Simulation summary

TaNbB2 in R-3m; MACE-MPA-0 (machine-learned potential); bulk modulus: 288 GPa
PBr3 in P63; SevenNet-l3i5+D3(BJ) (machine-learned potential); bulk modulus: 8 GPa
trigonal Ge1 Si5 Sn2 in No. 156; PET-MAD-S 1.6 (machine-learned potential); bulk modulus: 68 GPa
rhombohedral indium gallium nitride InGa4N5 in No. 160; PET-OMat-S (machine-learned potential); bulk modulus: 151 GPa
FePtPdNi in Pmmm; MACE-MPA-0 (machine-learned potential); bulk modulus: 193 GPa
tetragonal intermetallic SnAl7 in No. 123, in the GaAl7 lattice; PET-OMAD-S (machine-learned potential); bulk modulus: 100 GPa
alpha-PbO2-type SnO2 in No. 60; rigid-ion Morse (force field); bulk modulus: 208 GPa; vs experiment: bulk modulus = 199 GPa (powder, X-ray diffraction in a diamond anvil cell)
MoIr9 in P-6m2; GFN1-xTB (tight binding); bulk modulus: 188 GPa
trigonal Al2 As2 Bi1 Ga1 in No. 156, in the GaAl2As2Sb lattice; LDA; bulk modulus: 69 GPa
cubic C in No. 227; PBEsol; bulk modulus: 435 GPa; vs experiment: bulk modulus = 433 GPa (diamond)
TiSi3O8 in P2/m; r2SCAN; bulk modulus: 288 GPa
tetragonal indium yttrium aluminum nitride InY2AlN4 in No. 115; PBEsol; bulk modulus: 126 GPa
MgCd2ZnO4 in P3m1; SevenNet-l3i5 (machine-learned potential); bulk modulus: 104 GPa
orthorhombic magnesium zinc fluoride MgZnF4 in No. 65; LDA; bulk modulus: 123 GPa
hexagonal magnesium rhenium nitride MgReN2 in No. 194; PET-MAD-S 1.6 (machine-learned potential); bulk modulus: 216 GPa
orthorhombic scandium indium nitride Sc7InN8 in No. 65; PET-MAD-S 1.6 (machine-learned potential); bulk modulus: 194 GPa
monoclinic platinum palladium telluride PtPdTe4 in No. 10; PET-MAD-S 1.6 (machine-learned potential); bulk modulus: 39 GPa
trigonal mercury beryllium sulfide HgBeS2 in No. 156; LDA (remark: doubtful); bulk modulus: 82 GPa
monoclinic Ag2 Cu1 I1 S3 Te1 in No. 8; SevenNet-0+D3(BJ) (machine-learned potential); bulk modulus: 37 GPa
Al2O3 in Pbcn; MACE-MPA-0 (machine-learned potential); bulk modulus: 236 GPa; vs experiment: Al2O3 (phase not stated): bulk modulus = 252.1 GPa (adiabatic, ultrasonic)
MgCNi3 in Pm-3m; PBE; bulk modulus: 174 GPa; vs experiment: bulk modulus = 156.9 GPa (powder, synchrotron XRD in a diamond anvil cell to 32 GPa)
LuGa3 in Pm-3m; PBE; bulk modulus: 70 GPa
cubic titanium nitride TiN in No. 225, in the HfN lattice; PBEsol; bulk modulus: 115 GPa; vs experiment: unstrained TiN (cubic, Fm-3m): bulk modulus = 325 GPa
tetragonal strontium manganese osmium oxide Sr2MnOsO6 in No. 123; PET-OMat-S (machine-learned potential); bulk modulus: 128 GPa
2H-CuScO2 in P63/mmc; PBEsol (remark: doubtful); bulk modulus: 149 GPa
hexagonal indium aluminum sulfide InAlS3 in No. 194; PBEsol; bulk modulus: 84 GPa
rhombohedral zirconium tin selenide ZrSn3Se8 in No. 166, in the ZrSn3S8 lattice; PBEsol; bulk modulus: 58 GPa
Sc3YAl2N6 in C2/m; PBEsol; bulk modulus: 203 GPa
trigonal Se1 Te1 Zn2 in No. 156; PBE; bulk modulus: 49 GPa
cubic zirconium platinum silicide ZrPtSi in No. 216; PBEsol; bulk modulus: 174 GPa
monoclinic intermetallic RhCoCuNi in No. 8; SevenNet-0 (machine-learned potential); bulk modulus: 205 GPa
cubic barium tin titanium oxide Ba2SnTiO6 in No. 225, at a pressure of 3 GPa; PBEsol+SOC; bulk modulus: 180 GPa